{"compound": "TeO2", "space_group": "P21/c", "method": "HSE", "calculated E_gap [eV]": 3.49, "experiment": "TeO2 (P41212): band gap 3.58 eV (powder, 295 K, diffuse reflectance)"}
{"compound": "Rb4Ta3SbO12", "space_group": "R-3m", "method": "G0W0 with spin-orbit coupling", "calculated E_gap [eV]": 5.18}
{"compound": "HgTi2Si2N5", "space_group": "P3m1", "method": "r2SCAN+rVV10", "calculated E_gap [eV]": 0.00}
{"compound": "BaTiCuAs2", "space_group": "I-4m2", "method": "r²SCAN", "calculated E_gap [eV]": 0.00}
{"compound": "CsLiTe", "space_group": "P4/nmm", "method": "HSE", "calculated E_gap [eV]": 3.09}
{"compound": "potassium hexachloroniobate(V)", "space_group": "F-43m", "method": "DD-r2SCANH with spin-orbit coupling", "calculated E_gap [eV]": 4.49}
{"compound": "CaMg4Pb2Ge", "space_group": "P4/mmm", "method": "GGA-PBEsol", "calculated E_gap [eV]": 0.00}
{"compound": "FeGa3As4", "space_group": "P-4m2", "method": "HSE", "calculated E_gap [eV]": 1.44}
{"compound": "rock-salt barium sulphide", "method": "HSE", "calculated E_gap [eV]": 3.12, "experiment": "band gap 3.81 eV (NaCl structure, 2 K, indirect, X-Gamma)"}
{"compound": "Rb2GaBrF4", "space_group": "P4/mmm", "method": "HSE", "calculated E_gap [eV]": 3.91}
{"compound": "CuCd2I5", "space_group": "P21/m", "method": "HSE", "calculated E_gap [eV]": 2.54}
{"compound": "Ca6Ti5GeO18", "space_group": "P21", "method": "HSE", "calculated E_gap [eV]": 4.16}
{"compound": "CsLi2BrCl2", "space_group": "Immm", "method": "HSE", "calculated E_gap [eV]": 6.37}
{"compound": "ZnCN2", "space_group": "R3m", "method": "HSE", "calculated E_gap [eV]": 3.99, "experiment": "ZnCN2 (I-42d): band gap 4.32 eV (indirect gap)"}
{"compound": "CaB6N6H2", "space_group": "P3", "method": "r2SCAN+rVV10", "calculated E_gap [eV]": 2.47}
{"compound": "GePH", "space_group": "P3m1", "method": "HSE", "calculated E_gap [eV]": 2.53}